Within SOGGA11, NbRbSe3 [Cmc2_1] (remark: doubtful: it relaxed to a cell whose proportions differ from the given one's by over 8%) is found to have a volume of 37.8 A^3/atom.
Within MACE-MPA-0 (machine-learned potential), Nb2Ti3Zn [Cmmm] (remark: doubtful: it relaxed to a cell whose proportions differ from the given one's by over 8%) is found to have a volume of 16.8 A^3/atom.
CsNa3Rb2Sb2 [R-3m] was studied in MACE-MPA-0 (machine-learned potential), where its volume equals 44.9 A^3/atom.
CsLiSeO4 [F-43m] was studied in SevenNet-l3i5 (machine-learned potential), where its volume equals 20.5 A^3/atom.
Within r²SCAN, Cl4I2Rb2Se [I4/m] is found to have a volume of 33.8 A^3/atom.
Within vdW-DF-cx, BCaRh2Zn2 [P4/mmm] is found to have a volume of 15.7 A^3/atom.
Ga3In3SSe5 [Cm] (biaxially strained by +0.5% in the (001) plane) was studied in rVV10, where its volume equals 27.9 A^3/atom.
Hf2O8SiTi [I-4m2] (at a pressure of 6 GPa) was studied in r²SCAN, where its volume equals 11.2 A^3/atom.
CdCo2P2 [I4/mmm] (+1.5% biaxial strain in the (100) plane) was studied in MACE-MPA-0 (machine-learned potential), where its volume equals 13.7 A^3/atom.
Within r²SCAN, PtRu [P4/mmm] is found to have a volume of 14.4 A^3/atom.
D019 SnTi3 was studied in r²SCAN, where its volume equals 17.8 A^3/atom.
Within CHGNet 0.3.0 (machine-learned potential), Co3GaSc2 [R-3m] (at a pressure of 2.5 GPa) is found to have a volume of 13.9 A^3/atom.
Ba2Cl6CsNa [R3] was studied in GGA-PBEsol, where its volume equals 35.6 A^3/atom.
Ge2Ta [P4/nmm] was studied in rSCAN, where its volume equals 16.9 A^3/atom. When Ge2Ta (P6222) is measured, the volume is 15.79 Å³/atom (diffraction).
Within LDA, AgF [P6_3/mmc] (biaxially strained by +2.4% in the (0001) plane) (remark: doubtful: it relaxed to a cell whose proportions differ from the given one's by over 8%) is found to have a volume of 13.1 A^3/atom. As measured, unstrained AgF (Fm-3m) has a volume of 14.89 Å³/atom (diffraction).
Al2AsGa2N3 [Cmm2] was studied in r2SCAN+D4, where its volume equals 13.3 A^3/atom.
Within r2SCAN+SOC, MoO3 [P6_3] (biaxially strained by -1.2% in the (10-10) plane) is found to have a volume of 12.0 A^3/atom. In experiments on unstrained MoO3 (Pnma), the volume is 12.69 Å³/atom (diffraction).
Mg2STe [I-42d] (at a pressure of 2 GPa) was studied in r2SCAN0, where its volume equals 26.3 A^3/atom.
CoNi3Pd2 [P2/m] was studied in HISS (remark: doubtful: the cell isn't fully relaxed), where its volume equals 13.3 A^3/atom.
Within GGA-PBEsol, Mg2N2Sr [P-3m1] is found to have a volume of 14.3 A^3/atom.
BaSrI2Cl2 [R3m] was studied in GGA-PBEsol, where its volume equals 36.9 A^3/atom.
Within PET-OMat-S (machine-learned potential), alpha-O4SnW (biaxially strained by +1.5% in the (001) plane) is found to have a volume of 14.5 A^3/atom. When unstrained O4SnW (Pnna) is measured, the volume is 13.65 Å³/atom (diffraction).
Within HSE, AlCl6V [R-3] is found to have a volume of 21.2 A^3/atom.
Within GGA-PBEsol, Cu2SSe2Sn [Cmc2_1] is found to have a volume of 21.7 A^3/atom.
BrFTl2 [R-3m] was studied in SevenNet-l3i5 (machine-learned potential), where its volume equals 29.4 A^3/atom.
Within HISS+SOC, AgBaPdZn [R3m] is found to have a volume of 25.4 A^3/atom.
Within GGA-PBEsol, AuInO4Ra2 [P4/mmm] (biaxially strained by +1.5% in the (110) plane) is found to have a volume of 19.1 A^3/atom.
Within mBEEF, Ir4P4Se3Te [R3] is found to have a volume of 16.5 A^3/atom.
In3NP2 [P3m1] was studied in GGA-PBEsol, where its volume equals 21.9 A^3/atom.
CuMoPt [P-6m2] was studied in HSE, where its volume equals 14.0 A^3/atom.
Within r²SCAN, Al3Fe6Si2V [Cmmm] is found to have a volume of 11.0 A^3/atom.
ClILi2 [I-42d] (biaxially strained by -3% in the (001) plane) was studied in LDA, where its volume equals 24.1 A^3/atom.